Calculated properties

Calculations on Ti2ZnIn (space group P4/mmm) with DFT-PBEsol yield a cell volume per atom of 16.6 Å3/atom. Calculations on GaCrO3 (space group R-3) with r2SCAN+U yield a cell volume per atom of 9.7 Å3/atom. Calculations on BaIn5 (space group P6/mmm) with DFT-r2SCAN yield a cell volume per atom of 29.6 Å3/atom. With r2SCAN+rVV10, we obtain for La2UTc2 (space group P4/mbm) a cell volume per atom of 22.9 Å3/atom. Calculations on CaRh (space group Cmcm) with DFT-r2SCAN yield a cell volume per atom of 20.5 Å3/atom. Calculations on O′3-type Na3Co2SbO6 with r2SCAN+U+rVV10 yield a cell volume per atom of 10.9 Å3/atom. Calculations on Fe3Co5 (space group Cmmm) with DFT-r2SCAN yield a cell volume per atom of 11.3 Å3/atom. Calculations on Li4F3 (space group R-3m) with r2SCAN+rVV10 yield a cell volume per atom of 9.5 Å3/atom. Calculations on BaAlGe (space group P-6m2) with DFT-r2SCAN yield a cell volume per atom of 28.5 Å3/atom. With DFT-r2SCAN, we obtain for Sr3Bi2O (space group Pbam) a cell volume per atom of 31.0 Å3/atom. With DFT-HSE06, we obtain for Sr3Al3NbSi2O14 (space group P321) a cell volume per atom of 12.8 Å3/atom. Calculations on K3SbSe3 (space group P213) with r2SCAN+rVV10 yield a cell volume per atom of 32.7 Å3/atom. In the lab, it shows a volume of 33.51 Å³/atom (diffraction). With r2SCAN+rVV10, we obtain for YMo2SbO9 (space group C2/c) a cell volume per atom of 15.2 Å3/atom. Calculations on Na2SrCl4 (space group Cmcm) with DFT-r2SCAN yield a cell volume per atom of 24.9 Å3/atom. With DFT-HSE06, we obtain for CsTbTe4 (space group P4/nbm) a cell volume per atom of 37.5 Å3/atom. With DFT-r2SCAN, we obtain for ordered GdI0.5Cl2.5 (space group Pm) a cell volume per atom of 29.0 Å3/atom. With r2SCAN+rVV10, we obtain for K2S2O6 (space group P321) a cell volume per atom of 16.6 Å3/atom. Measurements on K2S2O6 (P321) find a volume of 17.40 Å³/atom (diffraction). Calculations on CaRuO4 (space group P2/c) with DFT-r2SCAN yield a cell volume per atom of 12.2 Å3/atom. Calculations on SrBi3O6 (space group R-3) with DFT-PBEsol yield a cell volume per atom of 16.5 Å3/atom. With DFT-HSE06, we obtain for Cu2CdGeTeS3 (space group C2) a cell volume per atom of 22.1 Å3/atom. With DFT-r2SCAN, we obtain for YScB4 (space group P6/mmm) a cell volume per atom of 11.1 Å3/atom. With DFT-r2SCAN, we obtain for Cu2ZnSnTe2Se2 (space group P1) a cell volume per atom of 25.8 Å3/atom. Calculations on Li3Mg4Zn2 (space group P-3m1) with DFT-r2SCAN yield a cell volume per atom of 18.0 Å3/atom. With r2SCAN+rVV10, we obtain for BaSrTi2O6 (space group I4mm) a cell volume per atom of 12.3 Å3/atom. With r2SCAN+rVV10, we obtain for Na2Ge(OH)6 (space group R-3) a cell volume per atom of 8.3 Å3/atom. With r2SCAN+rVV10, we obtain for FePt2 (space group I4/mmm) a cell volume per atom of 14.2 Å3/atom. With DFT-r2SCAN, we obtain for V3H4 (space group Fd-3m) a cell volume per atom of 7.6 Å3/atom. Calculations on In2GeSe (space group I-42d) with r2SCAN+rVV10 yield a cell volume per atom of 29.2 Å3/atom. Calculations on Sc2Ni12P7 (space group P-6) with DFT-r2SCAN yield a cell volume per atom of 11.7 Å3/atom. As measured, Sc2Ni12P7 (P-6) has a volume of 12.03 Å³/atom (diffraction). With rev-vdW-DF2, we obtain for Mg2In2S5 (space group P-3m1) a cell volume per atom of 22.5 Å3/atom. Calculations on alumotantite (aluminum orthotantalate) with DFT-r2SCAN yield a cell volume per atom of 10.0 Å3/atom. When it is measured, the volume is 10.06 Å³/atom (diffraction). With DFT-r2SCAN, we obtain for YMg2In3 (space group P4/mmm) a cell volume per atom of 23.9 Å3/atom.